- RuCoAl2 (space group P4/mmm): DFT (LDA) lowest optical phonon frequency at Γ (imaginary shown as negative) 185.5 cm⁻¹
- Al4PAs2Sb (space group Pmm2), (001) biaxial strain, ε = +2%: DFT-PBEsol lowest optical phonon frequency at Γ (imaginary shown as negative) 68.21 cm⁻¹
- Mo7W (space group P2/m): PET-OMat-S (machine-learned potential) lowest optical phonon frequency at Γ (imaginary shown as negative) 102.6 cm⁻¹
- VNa2CS (space group P-6m2): PET-OMat-S (machine-learned potential) lowest optical phonon frequency at Γ (imaginary shown as negative) -177.4 cm⁻¹
- MnVB (space group Fmmm): PET-OMat-S (machine-learned potential) lowest optical phonon frequency at Γ (imaginary shown as negative) -187.1 cm⁻¹
- Ga5AlSe6, 2D sheet: PET-MAD-S 1.6+D3(BJ) (machine-learned potential) lowest optical phonon frequency at Γ (imaginary shown as negative) 55.18 cm⁻¹
- BaPI (space group Cc), +2.4% biaxial strain in the (010) plane, other dimensions held: PET-OMat-S (machine-learned potential) lowest optical phonon frequency at Γ (imaginary shown as negative) 20.31 cm⁻¹
- 1T-SnSe2 (space group P-3m1): PBE+D3(BJ) lowest optical phonon frequency at Γ (imaginary shown as negative) 124.3 cm⁻¹
- AlYO3 (space group R32), under an applied pressure of 4 GPa: DFT-PBEsol lowest optical phonon frequency at Γ (imaginary shown as negative) 121.9 cm⁻¹, average high-frequency dielectric constant 3.964, directionally averaged long-wavelength refractive index 1.991, double refraction (n_e − n_o) -0.084; vs observed: AlYO3 (Pnma) at ambient pressure: size of the birefringence = 0.017 (single crystal, at 589 nm); AlYO3 (orthorhombic distorted perovskite (Pbnm), Pnma) at ambient pressure: electronic permittivity = 3.7 (single crystal, along c, 300 K, spectroscopic ellipsometry); AlYO3 (orthorhombic, Pnma) at ambient pressure: refractive index = 1.938 (single crystal, at 589 nm, birefringent)
- MoSTe (space group R3m): PET-OMat-S+D3(BJ) (machine-learned potential) lowest optical phonon frequency at Γ (imaginary shown as negative) 159.1 cm⁻¹
- CdInAlO4 (space group R3m): SevenNet-l3i5 (machine-learned potential) lowest optical phonon frequency at Γ (imaginary shown as negative) 69.53 cm⁻¹
- Pb2NaCsI6 (space group P4/mmm): PET-OMAD-S (machine-learned potential) lowest optical phonon frequency at Γ (imaginary shown as negative) -73.00 cm⁻¹